* tetragonal scheelite BiVO₄: r2SCANh high-frequency dielectric constant 6.05
* Ga4SnSe7 (space group Pc): HSEsol calculated band gap 2.52 eV; vs expt.: band gap = 2.55 eV
* cubic BaF₂ (space group #225): DFT (LDA) V/N 18.4 Å3/atom; vs expt.: volume = 19.86 Å³/atom (diffraction)
* LiGdF4 (space group I41/a): vdW-DF2 (remark: in its own antiferromagnetic order) magnetic moment 0.00 μB/atom
* TiP-type MoC: OFR2 cell parameter a 3.008 angstrom, lattice parameter c 10.632 angstrom; vs expt.: a = 2.932, c = 10.97 Å (γ', TiP type, probably stabilised by oxygen or other impurities)
* Th3P4-type Hf₃N₄: B3LYP single-crystal elastic constant C33 292 GPa, single-crystal elastic constant C44 55.6 GPa, single-crystal elastic constant C66 55.6 GPa
* Fe1 K1 O2 (space group #61): rev-vdW-DF2 spin moment of iron 3.16 μ_B; vs expt.: ordered moment = 3.91 μB (for Fe)
* B20 FeGe: r2SCAN0 (remark: in its own antiferromagnetic order) magnetic moment 0.00 μB/atom; vs expt.: saturation moment per atom = 0.5 μB (B20, bulk, field-saturated helimagnet)
* VOCl (space group Pmmn): r2SCAN0 cell parameter a 3.306 angstrom, unit cell dimension b 3.744 angstrom, lattice parameter c 8.238 angstrom; vs expt.: a = 3.77, b = 3.297, c = 7.907 Å (orthorhombic Pmmn, paramagnetic, 150 K, neutron powder diffraction, on the paper's own axes)
* D022 VAl₃: DFT-r2SCAN atomization energy per atom 4.20 eV per atom
* cubic V₃Si: r2SCAN0 cell parameter a 4.646 angstrom; vs expt.: a = 4.71 Å
* hcp Y: DFT-HSE06 Debye temp. 272 K; vs expt.: Debye temperature = 245 K (hcp, from elastic constants)